With DFT (r2SCAN), we obtain for Zn3Ag (Cmmm) a volume per atom of 14.9 Å³ per atom.

With hybrid DFT (HSE06), we obtain for HfTa3Nb4 (P4/mmm) a volume per atom of 18.5 Å³ per atom.

Calculations on AlNbO4 (I-4m2) with optB86b-vdW yield a volume per atom of 11.7 Å³ per atom.

Calculations on ScRhPt2 (P4/mmm) (ε_[100] = -2%, uniaxial) with hybrid DFT (HSE06) yield a volume per atom of 15.2 Å³ per atom.

Calculations on Ba2CaB2Se4S2 (P-1) with hybrid DFT (HSE06) yield a volume per atom of 26.6 Å³ per atom.

As measured, Mn2AlB2 (Cmmm) has a volume of 9.35 Å³/atom (diffraction). With DFT-PBEsol, we obtain for Mn2AlB2 MAB phase a volume per atom of 8.8 Å³ per atom.

With DFT (r2SCAN), we obtain for Ta2Li (P21/m) (at 20 GPa) a volume per atom of 14.8 Å³ per atom.

Calculations on Heusler VCo2Al with r2SCAN+rVV10 yield a volume per atom of 11.6 Å³ per atom.

With OFR2, we obtain for SrAg2SiSSe3 (P1) a volume per atom of 23.6 Å³ per atom.

Calculations on TiGa2Al3 (P-4m2) with hybrid DFT (HSE06) yield a volume per atom of 16.8 Å³ per atom.

As measured, SiO2 (P42/mnm) has a volume of 7.76 Å³/atom (diffraction). With PET-OMAD-S+D3(BJ) (machine-learned potential), we obtain for stishovite (SiO2) a volume per atom of 7.8 Å³ per atom.

With SOGGA, we obtain for La2LuY3Bi6 (C2/m) a volume per atom of 31.3 Å³ per atom.

With r2SCAN+rVV10, we obtain for NiInCu2 (I-4m2) a volume per atom of 13.2 Å³ per atom.

With DFT (r2SCAN), we obtain for Zn3Si (Pmm2) a volume per atom of 15.0 Å³ per atom.

Calculations on Sc3GaN (Pm-3m) with hybrid DFT (HSE06) yield a volume per atom of 16.7 Å³ per atom.

Calculations on VP2 (C2/m) (ε_[001] = +0.8%, uniaxial) with hybrid DFT (HSE06) yield a volume per atom of 13.3 Å³ per atom.

With HISS, we obtain for Cs2PtCl2Br2 (Pmm2) (-2% isotropic strain within the (001) plane) a volume per atom of 39.0 Å³ per atom.

Calculations on In2Ga4P3Sb3 (P3m1) with rVV10 yield a volume per atom of 27.6 Å³ per atom.

Calculations on ScPdCuZn (F-43m) with DFT (r2SCAN) yield a volume per atom of 15.2 Å³ per atom.

With DFT-PBEsol, we obtain for Na2ZnHfSeS3 (Cm) a volume per atom of 25.5 Å³ per atom.

Calculations on GdAgO2 (R-3m) with hybrid DFT (HSE06) yield a volume per atom of 17.3 Å³ per atom.

Calculations on Ba2Mg3Ge (R-3m) with OFR2 yield a volume per atom of 28.9 Å³ per atom.

Experiment gives BaAu (Pnma) a volume of 32.83 Å³/atom (diffraction). With DFT (r2SCAN), we obtain for BaAu (P63/mmc) a volume per atom of 34.9 Å³ per atom.

Calculations on MgBeZn2S4 (R3m) with DFT-PBEsol yield a volume per atom of 18.7 Å³ per atom.